| crystal | space group | case | functional | remark | result | measured |
|---|---|---|---|---|---|---|
| Sr2SiCN4 | C2/m | - | MACE-MPA-0 (machine-learned potential) | - | lowest optical phonon at the zone centre (negative if imaginary) 86.38 cm⁻¹ | - |
| CaCd | Fd-3m | - | DFT-LDA | - | density of states within about 0.2 eV of the Fermi level 0.124 states/eV per atom; energy relative to the Pnma structure -7.76 meV/atom | - |
| NbSnS4 | P2/m | - | r2SCAN+D3(BJ) | - | formation energy -0.86 eV/atom | - |
| LaMoN3 | Ama2 | on the lattice of YMoN3 | DFT (PBEsol) | - | median energy of the optical transitions 4.732 eV | - |
| CsAg2AuS2 | C2/c | - | r2SCAN meta-GGA | - | electron effective mass 0.48 m_e | - |
| SrIn | R-3m | initialized in the R-3m phase | MS1 | - | density of states within about 0.2 eV of the Fermi level 0.290 states/eV per atom; mean Fermi velocity 3.279 10⁵ m/s | - |
| Ti2TaMoRh2 | P4mm | at the lattice parameters of Ti2TaMoCu2 | PET-OMat-S (machine-learned potential) | - | elastic constant C44 50.15 GPa; Poisson's ratio (Hill average) 0.393; longitudinal speed of sound in a polycrystal 5.054 km/s; transverse speed of sound in a polycrystal 2.124 km/s; elastic Debye temperature 288.8 K | - |
| MoSe2 | P-6m2 | - | HSE06+D3 | - | calculated band gap 1.85 eV | MoSe2 (P-6m2): optical gap 1.57 eV (film, 1 layer, 300 K, micro-photoluminescence) |
| C10H6F6N2O2 | P-1 | at 6 GPa | r2SCAN+D4 | doubtful: the cell isn't fully relaxed | electron effective mass 1.66 m_e | - |
| PtAg3Ga4 | R3 | - | SevenNet-l3i5 (machine-learned potential) | - | lowest optical phonon at the zone centre (negative if imaginary) 38.96 cm⁻¹ | - |
| sulvanite-type Cu3TaS4 | P-43m | - | DD-r2SCANH | - | calculated band gap 3.13 eV | band gap 2.75 eV (powder, optical measurement) |
| WRu4NiAl2 | R-3m | - | HSE06 hybrid DFT | - | calculated band gap 0.00 eV | - |